Computed values

DFT (PBEsol) predicts that a (11-20)-oriented surface of trigonal Sn$_{2}$GeSeTe$_{2}$ in P3m1 (4.3 Å film) has a calculated bandgap energy of 0.8 eV.
DFT (PBEsol) gives a (0 1 0)-oriented surface of monoclinic ordered HgS$_{0.5}$Se$_{0.5}$ in Cm (6.4 Å film) a calculated bandgap energy of 1.2 eV.
HSE06@PBE gives a (1 1 0)-oriented surface of zinc-blende gallium arsenide in F-43m (4.1 Å film) a calculated bandgap energy of 2.2 eV. As measured, bulk GaAs (cubic, F-43m) has a band gap of 1.42 eV (direct).
DFT-LDA gives a 2D sheet of ordered GeTe$_{0.25}$Se$_{0.75}$ a calculated bandgap energy of 0.8 eV.
HSE06@PBE gives a 2D sheet of monoclinic ordered SnSe$_{0.25}$S$_{0.75}$ in Pm (2 layers) a calculated bandgap energy of 1.1 eV. In experiments on SnSe0.25S0.75 (alloy, orthorhombic, Pnma), the smallest direct gap is 1.2 eV (film, UV-Vis transmission).
DFT-LDA predicts that a (001) thin film of niobium monoboride (about 8 Å thick, with V for the outermost Nb) has a calculated bandgap energy of 0.0 eV.
HSE06@PBE predicts that tetragonal SrCdF$_{4}$ in P4/mmm has a calculated bandgap energy of 6.1 eV.
rev-vdW-DF2 gives trigonal ordered Cd$_{0.5}$Zn$_{0.5}$O in P3m1 (remark: doubtful: the gap is so narrow that the bands may be crossed or inverted) a calculated bandgap energy of 0.0 eV.
DFT (PBEsol) gives a (1 0 0)-oriented surface of tetragonal ordered ZnS$_{0.8}$Te$_{0.2}$ in I-4m2 (5.9 Å film) (remark: doubtful: the cells may differ in a second way, such as a distortion that only some of them made, so their differences needn't come from the stated change) a calculated bandgap energy of 1.3 eV.
HSE03 predicts that a 2D sheet of InCr$_{3}$O$_{4}$Cl$_{4}$ has a calculated bandgap energy of 3.2 eV.
HSE06@PBE predicts that orthorhombic ordered W$_{0.5}$Mo$_{0.5}$Se$_{2}$ in Pmmn has a calculated bandgap energy of 1.2 eV. As measured, W0.5Mo0.5Se2 (monolayer, P63/mmc) has an optical gap of 1.57 eV (monolayer, 300 K, photoluminescence).
DFT (PBEsol) predicts that a (1 0 0)-oriented surface of tetragonal La$_{2}$Rh$_{2}$Cd in P4/mbm (7.6 Å film) has a calculated bandgap energy of 0.0 eV.